First-principles data

PBEsol gives RuIrNi₃Al₅ [No. 99] (biaxially strained by +1% in the (001) plane) (remark: doubtful) a strain-induced change in total energy of 2.018 meV/atom.

r2SCAN predicts that Ba2Pd3P3 [Immm] has a computed bandgap energy of 0.00 eV.

PBEsol gives Mg₃TeSe₂ [No. 71] (biaxially strained by -1% in the (010) plane) a volume of 21.8 Å³/atom.

HISS gives Pu2Pt2Sn [P4/mbm] a density of states N(E) averaged over approximately E_F ± 0.2 eV of 0.417 states/eV per atom, a spin polarization ratio near the Fermi energy of 32.78 % and a maximum atom-resolved spin moment of 4.762 μ_B.

LDA predicts that HfCoPdIn [P42/mmc] (remark: doubtful) has a magnetization M of 0.15 Bohr magnetons per atom.

GFN1-xTB (tight binding) gives niobium diselenide [No. 186] (ε_[112̄0] = +1%, uniaxial) a density of states N(E) averaged over approximately E_F ± 0.4 eV of 1.122 states/eV per atom, a strain-induced change in total energy of 0.431 meV/atom and an axial stress under uniaxial loading (tensile positive) of 0.625 GPa.

r2SCAN predicts that Hf₂N₂O [No. 12] (biaxially strained by -2% in the (001) plane) has a first-shell Hf bond distance (max.) of 2.364 Å and an out-of-plane strain ε_⊥ for the (001) orientation of 1.479 %.

r2SCAN predicts that Cr₃Au [No. 223] has a volume of 12.8 Å³/atom.

PBEsol predicts that Ti6PtIn [Pm-3] has a volume of 16.3 Å³/atom.

r2SCAN gives magnesium metasilicate [No. 14] (biaxially strained by +1% in the (100) plane) an average electron effective mass of 0.44 m0.

PBEsol gives CoPt₇ [No. 225] a volume of 14.6 Å³/atom.

GAM gives CaTl2MoWO8 [R3m] (remark: doubtful: it includes the strain energy of another functional's geometry) a formation enthalpy of -1.80 eV per atom.

SevenNet-l3i5 (machine-learned potential) gives Ru2BC [P-6m2] a formation enthalpy of 0.10 eV per atom.

PBEsol predicts that CoNiPt₂ [No. 187] has a θ_D from the mean sound velocity of 343.0 K.

PET-MAD-S 1.6 (machine-learned potential) gives VPO5 [P42/mbc] (+2% uniaxial strain along [001], other dimensions held) a strain-induced change in total energy of 3.052 meV/atom and an axial stress under uniaxial loading (tensile positive) of 3.715 GPa.

HSE06 gives RbCrS₂O₈ [No. 147] (strained +3.6% in shear between [0001] and [11̄00]) a magnetization M of 0.25 Bohr magnetons per atom. Measurements on unstrained RbCrS2O8 (P-3) find a saturation moment per atom of 0.25 μB (powder, 1.8 K, magnetisation against field).

PBEsol gives FeTi₂Te₄ [No. 12] a frequency of the lowest Γ-point optical mode (negative values denote imaginary frequencies) of 88.34 cm⁻¹.

PBEsol predicts that Fe₇Ni₃ [No. 12] has a bulk modulus K of 127 GPa.

r2SCAN gives CoPt4Ni3 [I4/mmm] a formation enthalpy of -0.14 eV per atom.

HSE06 predicts that Ca₂MnBiO₆ [No. 12] has a magnetization M of 0.36 Bohr magnetons per atom.

r2SCAN predicts that LiGa₃ [No. 65] has a formation enthalpy of -0.11 eV per atom.

SevenNet-0 (machine-learned potential) predicts that CuSb [No. 11] (at 8 GPa) has a volume of 17.6 Å³/atom.

PBEsol predicts that Co₂Cu₄Al [No. 12] has a density of states N(E) averaged over approximately E_F ± 0.2 eV of 0.808 states/eV per atom and a spin polarization ratio near the Fermi energy of -37.43 %.

r2SCAN predicts that ZrNbO4 [R-3m] has a volume of 10.6 Å³/atom.